BaCoC2O6 (No. 166) ((10-10)-layered antiferromagnetic order) was studied in PBEsol+SOC, where its magnetic moment equals 0.00 Bohr magnetons per atom.
Within DFT-r2SCAN, HfZrTiNi4As3P (No. 6) (-1% isotropic strain within the (001) plane) is found to have a mean atomic volume of 14.9 Å3/atom.
Cr8InGa intermetallic (No. 83) was studied in PBEsol+DMFT, where its largest screened d-shell local moment in the paramagnetic phase equals 0.239 μ_B, its largest equal-time local magnetic moment of any d shell equals 2.013 μ_B and its m*/m_band equals 1.340.
Within HSE06@PBE, a 2D form of GeSb2Te4 (uniaxial strain of +2% parallel to the shortest primitive vector, no Poisson relaxation) (remark: doubtful) is found to have an IP of 5.25 eV.
MgHg3S4 (R3m) (+1.6% biaxial strain in the (0001) plane) was studied in GW (G0W0@r2SCAN), where its calculated Eg (direct) equals 0.693 eV.
Within DFT-r2SCAN, C4H4N8O2 (No. 14) is found to have an electron effective mass m* of 5.29 m0.
scandium magnesium zinc oxide (Sc6MgZnO2) (No. 225) (-0.8% isotropic strain within the (110) plane) was studied in PET-OMat-S (machine-learned potential), where its strain energy equals 1.445 meV per atom and its mean biaxial stress (tension positive) equals -1.675 GPa.
Within DFT-r2SCAN, hafnium molybdenum tungsten oxide (Hf2MoWO10) (No. 6) (+1% isotropic strain within the (001) plane) is found to have a strain energy of 2.618 meV per atom and a mean biaxial stress (tension positive) of 3.526 GPa.
Within DFT-HSE06, MoPt3 intermetallic (No. 221) (+1.5% isotropic strain within the (001) plane) is found to have a calculated bandgap of 0.00 eV.
MnGa2PO8 (No. 65) was studied in PET-OMat-S (machine-learned potential), where its G_VRH equals 95.22 GPa, its VRH-averaged elastic modulus E equals 241.2 GPa, its Poisson's ratio from the Hill-averaged bulk and shear moduli equals 0.266, its isotropic aggregate VP equals 7.676 km s⁻¹, its shear sound speed (polycrystalline) equals 4.331 km s⁻¹ and its Debye temperature from elastic wave velocities equals 674.1 K.
hafnium vanadium nitride (Hf3V4N7) (No. 12) was studied in rVV10, where its electronic density of states near the Fermi level (within about 0.4 eV) equals 0.334 states/eV per atom.
Within HSEsol, magnesium copper titanium sulfide (MgCu2TiS4) (No. 82) is found to have a calculated bandgap of 2.06 eV.
Experimentally, Nb2O5 (phase not stated) has a band gap of 3.4 eV (n-type). Within DD-RSH-CAM, niobium oxide (Nb2O5) (No. 2) (at p = 4 GPa) is found to have a calculated bandgap of 5.00 eV.
Measurements on unstrained PbO (tetragonal alpha-PbO (litharge), P4/nmm) find a band gap of 1.8 eV (single crystal, reflectivity). Within MN15-L, α-PbO (-2% axial strain in the [110] direction) is found to have a calculated bandgap of 1.39 eV.
Within TM, Mo5Ni6Al intermetallic (No. 71) is found to have an electronic density of states near the Fermi level (within about 0.4 eV) of 0.935 states/eV per atom.
strontium gold arsenide (SrAuAs) (No. 187) (+2.4% isotropic strain within the (0001) plane) was studied in DFT-PBEsol, where its electronic density of states near the Fermi level (within about 0.2 eV) equals 0.047 states/eV per atom, its strain energy equals 15.74 meV per atom and its mean biaxial stress (tension positive) equals 4.241 GPa.
Within SCAN, YLuH2O2S2 (Pm) (+2.4% biaxial strain in the (001) plane) is found to have a mean atomic volume of 15.3 Å3/atom.
Within rVV10, C5FeO5 (No. 15) (-1.2% isotropic strain within the (100) plane) (remark: doubtful) is found to have a hole effective mass (harmonic mean over directions) of 5.821 m0.
TiRhCoCu intermetallic (No. 216) was studied in MACE-MPA-0 (machine-learned potential), where its lowest zone-center optical phonon frequency (negative if imaginary) equals 181.4 cm-1.
scandium yttrium aluminum nitride (Sc3Y2Al2N7) (No. 160) was studied in DFT-r2SCAN, where its electron effective mass m* equals 0.31 m0.
Within OFR2, Mo2W5 (R-3m) is found to have a mean atomic volume of 15.7 Å3/atom.
Within MVS, anticotunnite Li2O (at p = 16 GPa) is found to have a hole effective mass (harmonic mean over directions) of 1.504 m0.
Ag3AlGa2S6 (P31c) (+2.4% uniaxial strain along [11-20], other dimensions held) was studied in DFT-PBEsol, where its electron effective mass m* equals 0.34 m0.
YAgAl intermetallic (No. 12) was studied in DFT (LDA), where its electronic density of states near the Fermi level (within about 0.2 eV) equals 0.592 states/eV per atom.
CaGeAs2 (No. 122) (at p = 0.5 GPa) was studied in DFT-r2SCAN, where its elastic constant C11 equals 120.1 GPa, its elastic constant C12 equals 47.38 GPa, its elastic constant C13 equals 35.94 GPa, its elastic constant C33 equals 37.95 GPa and its elastic constant C44 equals 16.58 GPa.
Within r2SCAN+D3(BJ), C4H9NO4Se (No. 7) (at p = 3 GPa) is found to have a calculated bandgap of 3.97 eV.
calcium vanadium oxide (Ca2VO4) (No. 55) ((010)-layered antiferromagnetic order) was studied in LDA+U (remark: doubtful: it includes the strain energy of another functional's geometry), where its ΔE with respect to the FM-initialized state equals 0.28 meV per V atom.
Within HSE06+BSE, As3N5 (C2/c) is found to have a refractive index at λ = 589 nm from the Bethe–Salpeter equation of 2.212.
Within DFT-HSE06, Y5LiIn4 intermetallic (No. 123) (+2.4% axial strain in the [100] direction) is found to have an electronic density of states near the Fermi level (within about 0.2 eV) of 0.453 states/eV per atom.
MgYRh2Ge2 (P-3m1) was studied in WC, where its calculated bandgap equals 0.00 eV.
Mo2Re2S7Te (No. 6) was studied in vdW-DF3-opt1 (remark: doubtful: it includes the strain energy of another functional's geometry), where its heat of formation equals -0.67 eV/atom.
Within MACE-MPA-0 (machine-learned potential), MgCN2 (No. 166) (-1.5% isotropic strain within the (11-20) plane) is found to have a mean atomic volume of 11.3 Å3/atom.